Computed values

1. Pb7HgTe8 (Pmmm), neutral Pb vacancy (site 2 of 4), 32-atom cell, from the pure elements: DFT-HSE06 (remark: doubtful: it includes the strain energy of another functional's geometry) E_f 2.40 eV
2. BiO4Sc(001) slab (P2/c), film thickness 8.0 Å: DFT-HSE06 surface energy 1.29 J m-2
3. CdSiSb2 (I-42d), (110) surface, 4.5 Å film: DFT-HSE06 ⟨dNN⟩ 2.564 Å, separation of the film's two opposite outermost atomic planes 3.548 Å, minimum atomic pair distance r_min 2.480 Å
4. Au4MgTi(010) slab (Cmmm), film thickness 4.3 Å: DFT-PBEsol surface energy 1.59 J m-2
5. NiTe (nickel monotelluride) (I4/m), (100) surface plane, film thickness 9.0 Å: DFT-r2SCAN vacuum work function 4.57 eV
6. Fe4MnW (F-43m), neutral iron monovacancy (VFe), 24-atom supercell, referenced to the pure elements: TM (remark: doubtful: it includes the strain energy of another functional's geometry) E_f 2.39 eV
7. AlN3SiSr (P2_1), carbon dopant on a nitrogen site (CN) (next to 1 Al and 2 Si), 1/24 substitution: DFT-r2SCAN total magnetization of the cell 1 Bohr magnetons, largest local magnetic moment (spin contribution) 0.416 Bohr magnetons
8. AsC2PTi4 (P-6m2): PET-OMat-S (machine-learned potential) min. optical phonon freq. at Γ (imag. as negative) 139.2 cm⁻¹
9. Ag4BaSb2(100) slab (P4_2/mnm), film thickness 4.2 Å: HISS (remark: doubtful: it includes the strain energy of another functional's geometry) surface energy 0.65 J m-2
10. BeK4P2 (R-3m), germanium dopant on a phosphorus site (GeP), 1/14 substitution: DFT-r2SCAN total magnetization of the cell 1 Bohr magnetons, largest local magnetic moment (spin contribution) 0.165 Bohr magnetons
11. Al2ScSi2(11-20) slab (P-3m1), film thickness 10.3 Å: DFT-r2SCAN density of states within about 0.2 eV of the Fermi energy 0.344 states/eV per atom
12. Co2Ga5Sr(100) slab (Immm), film thickness 4.0 Å: HSE12 (remark: doubtful: it includes the strain energy of another functional's geometry) surface energy 1.16 J m-2
13. Hf5VC2N4 (P3m1), neutral C interstitial, 48-atom cell: DFT-PBEsol density of states within about 0.4 eV of the Fermi energy 0.315 states/eV per atom
14. ordered Mg0.5Cd0.5Se0.25Te0.75 (Pm): BLYP+D3 formation enthalpy -0.85 eV atom⁻¹
15. Mo5TaW (I4mm), neutral molybdenum monovacancy (VMo) (site 5 of 5), 35-atom supercell, referenced to the pure elements: DFT-HSE06 (remark: doubtful: it includes the strain energy of another functional's geometry) E_f 4.24 eV
16. Ta2Nb5Co6 (R-3m): DFT-r2SCAN formation enthalpy -0.11 eV atom⁻¹
17. famatinite-type Cu3SbSe4, hafnium dopant on an antimony site (HfSb), 1/4 substitution: PET-OMAD-S (machine-learned potential) substitutional energy -2.46 eV
18. Hf4CN3 (P4/mmm), (110) surface, 6.8 Å film: HSE12s (remark: doubtful) vacuum work function 2.25 eV
19. CuNiSrZn (R3m), lithium dopant on a zinc site (LiZn), 1/8 substitution: MACE-MPA-0 (machine-learned potential) substitutional energy 0.70 eV
20. C2NZr4 (Cmmm): WC (remark: doubtful: it includes the strain energy of another functional's geometry) mixing enthalpy with respect to Cmmm Zr4N3 and Cmmm Zr4C3 -12.17 meV per atom
21. Ni13V2 (P-1): DFT (LDA) calculated electronic band gap 0.00 eV
22. ordered Sn0.5Ge1.5SiN4 (C2/m), neutral germanium monovacancy (VGe) (4-fold site), 28-atom supercell, referenced to the pure elements: AM05 (remark: doubtful: it includes the strain energy of another functional's geometry) E_f 7.82 eV
23. YAG (Y3Al5O12) (Ia-3d): DFT-PBEsol formation enthalpy -3.35 eV atom⁻¹; vs observed: formation enthalpy -7177 kJ/mol (298 K, calorimetry)
24. Ga2MoNb2 (P4/mbm), neutral interstitial hydrogen (H_{i}), periodic cell with 30 atoms: r2SCAN-L density of states within about 0.4 eV of the Fermi energy 0.453 states/eV per atom
25. GaO6Sc3 (R-3), cadmium dopant on a scandium site (CdSc), 1/12 substitution: TM total magnetization of the cell 1 Bohr magnetons, largest local magnetic moment (spin contribution) 0.222 Bohr magnetons
26. Ba5La3S8 (R-3m): DFT-r2SCAN density of states within about 0.4 eV of the Fermi energy 0.346 states/eV per atom
27. Mo3S3Se5V (P3m1), antimony dopant on a selenium site (Sb_{Se}) (site 4 of 5), 1/15 substitution: HSE06+D3(BJ) (remark: doubtful: it includes the strain energy of another functional's geometry) substitutional energy 2.23 eV
28. Co2CrFe (P4/mmm), neutral chromium monovacancy (VCr), 32-atom supercell, referenced to the pure elements: OFR2 (remark: doubtful: it includes the strain energy of another functional's geometry) E_f 2.53 eV
29. Cl6K2Pu(110) slab (C2/m), film thickness 5.9 Å: BEEF-vdW largest local magnetic moment (spin contribution) 4.331 Bohr magnetons
30. Ag3PSe4 (Pmn21), (100) surface, 3.9 Å film: DFT-r2SCAN surface energy 0.44 J m-2
31. LiBaSb (P63/mmc): DFT-HSE06 calculated largest energy gap near the Fermi level 1.291 eV, calculated gap between the highest occupied and lowest unoccupied levels 1.291 eV
32. Mo3RuCo2Si3 (P3m1), (11-20) surface, 3.9 Å film: DFT-r2SCAN ⟨dNN⟩ 2.261 Å, separation of the film's two opposite outermost atomic planes 2.342 Å, minimum atomic pair distance r_min 2.212 Å